delafossite RhCuO$_{2}$, +1.2% biaxial strain parallel to (0001) by PBE => lowest ω$_{opt}$(Γ) (< 0 if imaginary) 131.7 cm^-1
AlIn$_{2}$Sb$_{3}$ in Imm2 by PBE => volume per atom 34.6 Å³/atom
Hg$_{3}$Pb$_{3}$Se$_{2}$Te$_{4}$ in P3m1 by HSE06 => calculated direct band gap 0.880 eV
WMoS4 in P-6m2, at 1.5 GPa by PBE+D3(BJ) (remark: without LO-TO splitting) => highest phonon wavenumber at q = 0 (without LO–TO splitting) 472 cm^-1
elpasolite InAgCs$_{2}$Cl$_{6}$ by GLLB-SC => calculated direct band gap 2.305 eV
P, free-standing 2D crystal by LDA => lowest ω$_{opt}$(Γ) (< 0 if imaginary) 436.2 cm^-1
zinc-blende BP by r²SCAN => volume per atom 11.7 Å³/atom [measured: volume 11.68 Å³/atom (diffraction)]
ordered Ba0.5Ca0.5TiO3 in #6 by PW91 => volume per atom 12.6 Å³/atom
Pt$_{2}$SnTaTe$_{8}$ in P2/m, +0.75% biaxial strain parallel to (001) by r2SCAN+D3(BJ) => near-Fermi-level density of states (DOS, window half-width ≈ 0.4 eV) 0.503 states/eV per atom, strain energy 0.558 meV/atom, average in-plane normal stress (+ tensile, − compressive) 0.497 GPa
3R-GaSe, -1.5% biaxial strain parallel to (0001) by PBE+D3(BJ) (remark: doubtful) => static ε$_{r}$ 10.1 [measured: unstrained GaSe (ε, P-6m2): static permittivity 9.54 (in the basal plane, infrared reflectivity)]
Cu$_{2}$Ru$_{4}$Ta$_{3}$Ti$_{3}$ in P-3m1, -1.2% biaxial strain parallel to (0001) by PBE (remark: doubtful: the average over energy may be far from the value at the Fermi level itself, and can even change the other way) => near-Fermi-level density of states (DOS, window half-width ≈ 0.4 eV) 0.606 states/eV per atom
SnSi$_{4}$C$_{5}$ in I-4m2, P = 15 GPa by PBEsol => lowest ω$_{opt}$(Γ) (< 0 if imaginary) 137.2 cm^-1